First-principles data

RbKAu2C4 [I4/mmm] by PET-OMat-S+D3(BJ) (machine-learned potential) → volume 24.9 Å³/atom
AuSn2 [Pnnm], +1.5% biaxial strain in the (010) plane by r2SCAN → volume 25.7 Å³/atom; vs lab value: unstrained AuSn2 (Pbca): volume = 23.88 Å³/atom (diffraction)
InPd$_{2}$Hf [Fm$\bar{3}$m, cubic] by HSE06 → volume 17.6 Å³/atom
InGa2AlP4 [Pmm2] by PBEsol → volume 21.4 Å³/atom
Hg3SSe2 [Cmc21] by r2SCAN+rVV10 → volume 27.8 Å³/atom
ilmenite-type MgGeO$_{3}$, under uniaxial strain of -3% in the [0001] direction by mBEEF (remark: doubtful: the differences between the cells may be largely numerical noise or rounding) → volume 9.5 Å³/atom; vs lab value: unstrained MgGeO3 (R-3): volume = 9.67 Å³/atom (diffraction)
YC$_{6}$ [R$\bar{3}$m, rhombohedral] by r2SCAN → volume 10.2 Å³/atom
zinc-blende CdTe, under uniaxial strain of +1.5% in the [110] direction by r2SCAN → volume 35.4 Å³/atom; vs lab value: unstrained CdTe (F-43m): volume = 34.01 Å³/atom (diffraction)
CuAg$_{5}$ [Pmmm, orthorhombic] by r2SCAN+D4+SOC → volume 16.1 Å³/atom
Ag$_{2}$MgSiSe$_{4}$ [I$\bar{4}$, tetragonal] by WC → volume 25.3 Å³/atom
RuFe$_{5}$ [Cmmm, orthorhombic] by PBEsol → volume 11.5 Å³/atom
Ti$_{5}$TaC$_{3}$N$_{3}$ [P4mm, tetragonal] by PET-MAD-S 1.6 (machine-learned potential) → volume 10.1 Å³/atom
Al$_{4}$NiRh$_{3}$ [P4/mmm, tetragonal] by PBEsol → volume 12.8 Å³/atom
Ti$_{2}$TaHfN$_{4}$ [Cmmm, orthorhombic] by r2SCAN → volume 10.4 Å³/atom
NBrCl [P-1] by rVV10 → volume 26.5 Å³/atom
GaAlRb$_{2}$SiGe [Cm, monoclinic] by r2SCANh → volume 30.0 Å³/atom
TaTi5C6 [P-3m1] by r2SCAN → volume 10.3 Å³/atom
Ge4S2SeTe [Cm], at 0.5 GPa by PBEsol → volume 21.5 Å³/atom
Cu$_{2}$PdPt [Fm$\bar{3}$m, cubic] by EAM (force field) → volume 12.9 Å³/atom
ordered GaP$_{0.25}$As$_{0.75}$ [P$\bar{4}$3m, cubic] by LC-ωPBE → volume 21.0 Å³/atom
Hf5BN4 [I4/m], at 1.5 GPa by vdW-DF3-opt1 → volume 11.8 Å³/atom
BaY2O4 [Fd-3m] by GAM → volume 18.1 Å³/atom
WSnO4 [P213] by CHGNet 0.3.0 (machine-learned potential) → volume 19.9 Å³/atom; vs lab value: WSnO4 (Pnna): volume = 13.65 Å³/atom (diffraction)
inverse perovskite InTi$_{3}$N by SCAN → volume 14.6 Å³/atom
Hf$_{2}$GeN$_{4}$ [I$\bar{4}$2d, tetragonal] by PET-OMAD-S+D3(BJ) (machine-learned potential) → volume 12.2 Å³/atom
SeS$_{3}$ [P1, triclinic] by MACE-MPA-0+D3(BJ) (machine-learned potential) → volume 27.9 Å³/atom
Mo$_{2}$Ta$_{8}$TiHf [P$\bar{1}$, triclinic] by N12 → volume 17.4 Å³/atom
Ni4GaAs3 [P-6m2] by PBEsol → volume 13.8 Å³/atom
Re$_{4}$S$_{4}$Te$_{3}$Se [R3m, rhombohedral] by vdW-DF3-opt1 → volume 20.7 Å³/atom
YSc3O6 [R-3] by r2SCAN+D3(BJ)-ATM → volume 13.1 Å³/atom
HfRb$_{2}$F$_{6}$ [P$\bar{3}$m1, trigonal] by r2SCAN-L → volume 16.8 Å³/atom; vs lab value: volume = 17.43 Å³/atom (diffraction)
GaRe$_{2}$C [P6$_{3}$/mmc, hexagonal] by LDA → volume 12.2 Å³/atom